Computed values

crystal, symmetry, system, functional, remark, result, measured
Ca3Y3AsP2S3, "Cm, #8", -, PET-MAD-S 1.6 (machine-learned potential), -, G_VRH 43.35 GPa; E_VRH 105.5 GPa; maximum zone-centre vibrational frequency of the computational cell 282.8 cm⁻¹; mixing energy relative to CaYAsS and CaYPS in the R3m structure 0.068 meV per atom; Poisson's ratio ν_H in the Hill approximation 0.217; aggregate compressional wave velocity V_P 5.770 km/s, -
YAlCO(11-20) surface, "R-3m, #166", thickness t = 5.2 Å, HSEsol, -, electron affinity 2.6 eV, -
Hf5Pd3, P4/mmm, "(110) surface, 11.4 Å film", GGA-PBEsol, -, D(E) averaged from about 0.2 eV below to about 0.2 eV above E_F 0.901 states/eV per atom, -
Rb2NaRuF6(110) surface, "Fm-3m, #225", thickness t = 9.0 Å, r²SCAN, -, largest atomic spin magnetic moment 0.704 μB, -
ordered AlP0.5Sb0.5, "R3m, #160", -, ωB97X, -, theoretical widest band gap in the vicinity of the Fermi level 5.694 eV; theoretical energy separation between the highest filled and lowest empty states 5.694 eV, -
CsRbAuCl, "R3m, #160", -, r²SCAN+D3(BJ), -, hole conductivity effective mass (directional harmonic mean) 3.168 mₑ, -
MgY2Sc, P4mm, -, GGA-PBEsol, without LO-TO splitting, ω_max(Γ) 227 cm⁻¹, -
LiSr4B3N6, Im-3m, -, PET-OMAD-S (machine-learned potential), -, volume per atom 14 Å³ per atom, volume 14.80 Å³/atom (diffraction)
orthorhombic La2CoO4, -, "N-on-O substitution (6-fold site), 1 in every 16 substituted", HSE06, -, D(E) averaged from about 0.4 eV below to about 0.4 eV above E_F 0.000 states/eV per atom; largest atomic spin magnetic moment 2.593 μB, -
Sc2CoGa, "Fm-3m, #225", "neutral Sc-on-Ga antisite, supercell of 32 atoms", r²SCAN+rVV10, "not the ground state; doubtful: the average over energy may be far from the value at the Fermi level itself, and can even change the other way", D(E) averaged from about 0.4 eV below to about 0.4 eV above E_F 0.573 states/eV per atom, -
Yb3LuO4Cl4, "Pm, #6", -, HSE06+D3(BJ), doubtful: it includes the strain energy of another functional's geometry, mixing energy relative to YbOCl and LuOCl in the R-3m structure 0.021 meV per atom, -
Ag3In, "P63/mmc, #194", -, SCAN+rVV10, doubtful: it includes the strain energy of another functional's geometry, formation energy -0.1 eV/atom, -
AuZn5, P21/m, "(010) surface, 8.0 Å film", HSE12s, -, D(E) averaged from about 0.2 eV below to about 0.2 eV above E_F 0.236 states/eV per atom, -
Zr4CN3, "P-3m1, #164", -, HSE12, -, theoretical electronic band gap 0.0 eV, -
FeZn2, Cmcm, "(001) surface, 4.2 Å film", HISS, doubtful: it includes the strain energy of another functional's geometry, specific surface energy 1.0 J m⁻², -
Mo3Al8, "C2/m, #12", "Au-on-Al substitution (site 4 of 4), 1 in every 24 substituted", GGA-PBEsol, -, D(E) averaged from about 0.4 eV below to about 0.4 eV above E_F 0.348 states/eV per atom, -
Sc2Rh3Sn2, "Cm, #8", -, r²SCAN, -, volume per atom 18 Å³ per atom, -
NbV2(10-10) surface, "P63/mmc, #194", thickness t = 13.1 Å, HSE06, -, vacuum work function 3.9 eV, -
BaSrHgSn, F-43m, "neutral Ba-on-Hg antisite, 32-atom cell, from the pure elements", PET-OMat-S (machine-learned potential), -, defect formation energy 1.2 eV, -
Be4Zn3CdS2Te6, "Fmm2, #42", -, HSE06, -, mean bond length at the Zn site for 4-fold coordination 2.548 Å, -
V2In(100) surface, "I4/mmm, #139", thickness t = 4.7 Å, GGA-PBEsol, -, vacuum work function 3.7 eV, -
CaMgP(100) surface, "I4/mmm, #139", thickness t = 4.1 Å, HSE06, -, valence band maximum below the vacuum level 3.2 eV, -
SrRh2B2(010) surface, "Fddd, #70", thickness t = 7.0 Å, r²SCAN, -, D(E) averaged from about 0.2 eV below to about 0.2 eV above E_F 0.379 states/eV per atom, -
ZnAl2Se4, I41/amd, "Ga substituting for Al, 1 in 8", LDA, -, theoretical widest band gap in the vicinity of the Fermi level 0.916 eV; theoretical energy separation between the highest filled and lowest empty states 0.916 eV, "undoped ZnAl2Se4 (I-4): band gap 3.5 eV (single crystal, 298 K)"